[HSE06] NiCu2Al [No. 216]: E_form = -0.27 eV/atom
[HISS] Sc2Au2ZnCu [No. 139]: volume per atom = 17.2 Å3/atom
[MACE-MPA-0 (machine-learned potential)] Sc2SiO2 [No. 139]: volume per atom = 15.9 Å3/atom
[r2SCAN+SOC] AgCu5 [No. 123]: mean density of states in a window of roughly ±0.2 eV centred on E_F = 0.285 states/eV per atom
[r²SCAN] TlInTeS4 [No. 82]: CBM effective mass = 0.44 m_0
[r²SCAN] HfNH [F-43m]: volume per atom = 10.0 Å3/atom
[rev-vdW-DF2] V2Cu [Fmmm], on the lattice of V2Pd: mean density of states in a window of roughly ±0.2 eV centred on E_F = 1.027 states/eV per atom, ⟨v_F⟩ = 2.862 10⁵ m/s
[HSE06] PtCu4 [No. 87]: volume per atom = 12.7 Å3/atom
[rigid-ion Morse (force field)] MgZnO2 [No. 160], -2% biaxial strain in the (0001) plane: elastic strain energy = 7.154 meV/atom, ⟨σ_∥⟩ (tension positive) = -4.918 GPa
[r²SCAN] BiNbO4 [No. 36], +2% biaxial strain in the (001) plane, other dimensions held (remark: without LO-TO splitting): maximum zone-center phonon frequency (no LO-TO splitting) = 874 cm⁻¹ [measured: unstrained BiNbO4 (Pnna): highest zone-centre phonon = 894 cm⁻¹ (powder, Raman scattering at room temperature)]
[PBEsol] W3Rh [No. 71], on the lattice of W3Ag: mean density of states in a window of roughly ±0.2 eV centred on E_F = 0.955 states/eV per atom, ⟨v_F⟩ = 3.432 10⁵ m/s, intraband plasma frequency ω_p (isotropic average) = 5.081 eV, product of resistivity and electron mean free path, averaged over directions = 8.437 10⁻¹⁶ Ω m²
[PET-OMAD-S (machine-learned potential)] Cu2ZnSnS4 [P-42m], -1.2% biaxial strain in the (001) plane (remark: without LO-TO splitting): maximum zone-center phonon frequency (no LO-TO splitting) = 324 cm⁻¹ [measured: unstrained Cu2ZnSnS4 (I-4): highest zone-centre phonon = 352 cm⁻¹ (single crystal, polarised Raman scattering)]